Simulation summary

Formula; Space group; System; experimental value; Theory; Remark; Result
ScBr2Cl; #1; -; -; r2SCAN+D3(BJ); -; lowest optical-branch frequency at the BZ center (negative for an imaginary mode) 57.55 cm-1
In; I4/mmm; +0.8% uniaxial strain along [110]; unstrained In (I4/mmm): plasma energy 10.9 eV (unrestricted Drude plus two-Lorentz fit); r²SCAN; -; "density of states within about 0.2 eV of the Fermi energy 0.406 states/eV per atom; mean magnitude of the group velocity on the Fermi surface 16.49 10⁵ m/s; intraband plasma frequency ωp (isotropic average) 10.58 eV; ⟨ρλ⟩ (orientational average) 7.501 10⁻¹⁶ Ω m²; energy relative to the unstrained structure 0.331 meV/atom; uniaxial stress σ (positive in tension) 0.403 GPa"
GaAlNP; Pmn21; -; -; PBEsol; -; formation energy per atom -0.5 eV atom⁻¹
HfPt2SSe5; #156; lattice fixed to that of TiPt2SSe5; -; r2SCAN+D3(BJ); -; "average nearest-neighbour interatomic distance 2.523 Å; Hf-site bond length averaged over the 6 nearest neighbours 2.640 Å"
Nb3S5Te; #8; -; -; rVV10; without LO-TO splitting; highest phonon wavenumber at q = 0 (without LO–TO splitting) 358 cm-1
MgCd3Te4; P-43m; -; -; AM05; -; atomic volume 34 A^3/atom
InTaO4 (indium tantalate); #65; under uniaxial strain of -1% in the [100] direction; unstrained InTaO4 (P2/c): volume 11.98 Å³/atom (diffraction); PBEsol; -; atomic volume 12 A^3/atom
Ge5STe4; #166; -; -; PBEsol; doubtful: the gap is so narrow that the bands may be crossed or inverted; calculated band gap Eg 0.1 eV
Hg4MgS4Se; #160; -; -; r²SCAN; -; atomic volume 26 A^3/atom
HfSnS4; #15; -; -; r²SCAN; doubtful: it includes the strain energy of another functional's geometry; formation energy per atom -1.1 eV atom⁻¹
Mg3Zn3Se4Te2; P3m1; -; -; LDA; -; hole eff. mass (directional harmonic avg.) 0.274 m_0
Mg2Ta2IBr7; #8; -; -; rVV10; -; density of states within about 0.4 eV of the Fermi energy 0.401 states/eV per atom
YScSn; #129; -; -; MACE-MPA-0 (machine-learned potential); -; incompressibility 59 GPa
AlBiS2; #15; -; -; MACE-MPA-0 (machine-learned potential); -; formation energy per atom -0.8 eV atom⁻¹
MgPb2Fe2S5; #160; -; -; PET-OMat-S (machine-learned potential); -; incompressibility 61 GPa
Cs3H2F; #71; (001)-plane biaxial strain: +1.5%; -; r²SCAN; -; "lowest optical-branch frequency at the BZ center (negative for an imaginary mode) 39.01 cm-1; mean electronic dielectric constant ε∞ 2.656; polarization-averaged long-wavelength refractive index 1.630"